Calculated properties

Na3Sm2B3O9 (No. 40) by r2SCAN => static relative permittivity 13.6
matlockite-type bismuth oxybromide by r2SCAN, of the electrons alone, at long wavelengths => birefringence 0.385, real part of the refractive index 2.436 [experimental value: BiOBr (layered BiOBr, P4/nmm): refractive index 2.2 (nanostructure, at 1550 nm, in the basal plane, spectral ellipsometry)]
Ba-In compound BaIn4 (No. 139) by PBEsol => ρel-ph (T = 300 K, lowest-resistivity direction) 21.96 μΩ cm, maximum-to-minimum directional resistivity ratio 2.44, electron-phonon resistivity at 77 K in the Ziman approximation 6.21 μΩ cm, phonon-limited temperature coefficient of resistivity α (300 K) 0.34 % per K, electron mean free time in the Drude model at 300 K 12.2 fs, plasma frequency (PBEsol) 3.83 eV
terbium gold silicide TbAuSi (No. 186) by r2SCAN (remark: 4f levels left out) => calculated band gap Eg 0.00 eV